| crystal | symmetry | case | functional | remark | result | measured |
|---|---|---|---|---|---|---|
| Pb3O2(OH)2 | I-4 | (110) surface | band alignment (HSE06, as a correction to r2SCAN+rVV10) | - | HSE06 limiting barrier height for carriers from GaAs -0.03 eV; hybrid-functional (HSE06) hole barrier ΔEv from GaAs for the most stable surface -0.03 eV; HSE06 conduction band offset relative to GaAs for the most stable surface 1.88 eV | - |
| Ni₉Pt | No. 65 | - | r2SCAN meta-GGA | - | total magnetic moment per atom 0.7 μB/atom | - |
| K₂Nb₃Se₆ | No. 193 | - | r2SCAN meta-GGA | - | V/N 25 Å³/atom | - |
| BaMgNi₃O₈ | No. 166 | - | r2SCAN+U | - | shear modulus G 48 GPa; modulus of elasticity 123 GPa | - |
| Ca₂NiSi₃(011) surface | No. 20 | no spin | r2SCAN meta-GGA | - | E_vac − EF 3.7 eV | - |
| Ga2SeS | Pmn21 | - | r2SCAN+rVV10 | - | density 4.38 g/cm3; decomposition energy ΔEd (compound minus competing phases) 88 meV atom⁻¹; cohesive energy Ec 3.60 eV atom⁻¹ | - |
| HfPd2Ag2 | Cmmm | (010) surface | DFT (PBEsol) | - | E_vac − EF 4.8 eV | - |
| ZnAs₂O₄ | No. 135 | - | HSE06 hybrid DFT | - | theoretical min. direct gap 4.26 eV | - |
| Cd(NH₃)F₂ | No. 160 | - | r2SCAN meta-GGA | - | density 4.06 g/cm3; decomposition energy ΔEd (compound minus competing phases) 62 meV atom⁻¹; cohesive energy Ec 3.32 eV atom⁻¹ | - |
| Fe₃TiN₄ | No. 166 | - | OFR2 | - | density 6.65 g/cm3; total DOS at the Fermi energy 0.40 per eV per atom | - |
| SnV₂O₇ | No. 205 | - | r2SCAN+U+rVV10 | - | shear modulus G 28 GPa; modulus of elasticity 73 GPa | - |
| TiMo₂B₂ | No. 127 | - | r2SCAN meta-GGA | - | V/N 11 Å³/atom | - |
| Mg₂₆AlSbSe₂₆ | No. 216 | - | HSEsol | - | total magnetic moment per atom 0.0 μB/atom | - |
| Zr₃Ti₃BBi₂ | No. 189 | - | r2SCAN meta-GGA | - | total magnetic moment per atom 0.0 μB/atom | - |
| TaVN₂ | No. 187 | - | r2SCAN meta-GGA | - | shear modulus G 253 GPa; modulus of elasticity 611 GPa | - |
| TaTe₄ | No. 124 | - | r2SCAN+rVV10 | - | V/N 29 Å³/atom | TaTe4 (P4cc): volume = 28.89 Å³/atom (diffraction) |
| TiSb2 | Pnnm | (051) surface | r2SCAN+rVV10 | - | specific surface energy 0.9 J m-2 | - |
| ZrIr | Cmcm | (111) surface | r2SCAN meta-GGA | - | specific surface energy 1.8 J m-2 | - |
| Th₃NiPt₂(311) surface | No. 63 | no spin | r2SCAN meta-GGA | - | E_vac − EF 3.2 eV | - |
| YGe₄ | No. 164 | - | r2SCAN meta-GGA | - | total magnetic moment per atom 0.0 μB/atom | - |
| Au2TiAl | Fm-3m | - | r2SCAN meta-GGA | - | total magnetic moment per atom 0.0 μB/atom | - |
| MgGa₂SnAs₄ | No. 121 | - | G0W0@r2SCAN (with r2SCAN's spin-orbit coupling added) | - | theoretical lowest direct energy gap at the G0W0 level including spin–orbit interaction 1.20 eV; theoretical energy of the minimum direct gap above Eg in G₀W₀ with SO coupling 0.00 eV | - |
| arsenopyrite-type FeSbS | - | - | rev-vdW-DF2 | - | ΔHf -0.4 eV atom⁻¹ | - |
| Cu₄S₃ | No. 18 | - | r2SCAN meta-GGA | the magnetic order is undecided | max. atomic moment 0.11 μ_B; magnetization 0.02 T; absolute value of the spin polarization at EF 4 %; energy change from FM to the most stable non-FM ordering 1 meV per magnetic atom | - |